DFT results

[DFT-r2SCAN] Mn2Ga2Sn (No. 12): theoretical band gap = 0.00 eV
[r2SCANh] ZnHf4N3 (No. 194): theoretical band gap = 0.00 eV
[DFT-r2SCAN] Cu5S4 (No. 121): theoretical band gap = 0.00 eV
[DFT-HSE06] Pm16TeSe7O48 (No. 2) (remark: 4f levels left out): theoretical band gap = 4.79 eV
[DFT-r2SCAN] ilmenite-type magnesium metastannate (No. 148): theoretical band gap = 3.54 eV; vs expt.: MgSnO3 (phase not stated): optical gap 3.38 eV (film, direct allowed, spray-deposited from 1:1 Mg:Sn solution, annealed at 500 C, Tauc plot)
[DFT-HSE06] RbYMnTe3 (No. 63): theoretical band gap = 2.20 eV
[DFT-r2SCAN] CaCu6Si2 (No. 123): theoretical band gap = 0.00 eV
[DD-r2SCANH with spin-orbit coupling] tetragonal strontium molybdate: theoretical band gap = 6.64 eV
[r2SCAN+U] ZnFeCrO4 (No. 74): theoretical band gap = 1.58 eV
[DFT-r2SCAN] Cu3CrSe4 (No. 215): theoretical band gap = 0.00 eV
[DFT-HSE06] In4SeS5 (Pmmn): theoretical band gap = 1.26 eV
[DFT-HSE06] Rb2InGe4As7 (Amm2): theoretical band gap = 0.00 eV
[optB86b-vdW] Sb2S (No. 164): theoretical band gap = 0.00 eV
[DFT-HSE06] Ga2Ge2O7 (No. 15): theoretical band gap = 4.71 eV
[r2SCAN+rVV10] LiCuAl2Te4 (No. 82): theoretical band gap = 2.07 eV
[DD-RSH-CAM] Al4SiO8 (C2/m): theoretical band gap = 8.89 eV; vs expt.: Al4SiO8 (mullite, Pbam): band gap 7.7 eV (single crystal, 2:1-mullite)
[DFT-HSE06] Na8Tl7Ni8GeF48 (No. 5): theoretical band gap = 1.27 eV
[DFT-HSE06] Cd24Be7SnSe32 (No. 215): theoretical band gap = 1.08 eV
[DFT-HSE06] KCu2NbSe4 (No. 40): theoretical band gap = 2.22 eV
[DFT-HSE06] SrMn4O8 (No. 14): theoretical band gap = 2.52 eV
[DFT-HSE06] rock-salt MgS (Fm-3m): theoretical band gap = 3.81 eV
[DFT-r2SCAN] Cr47C48As (P-62m): theoretical band gap = 0.00 eV
[DFT-HSE06] Ca3Al3N5 (No. 2): theoretical band gap = 3.81 eV
[DFT-HSE06] magnesiochromite (magnesium chromite): theoretical band gap = 4.75 eV; vs expt.: MgCr2O4 (Fd-3m): band gap 3.1 eV (nanostructure)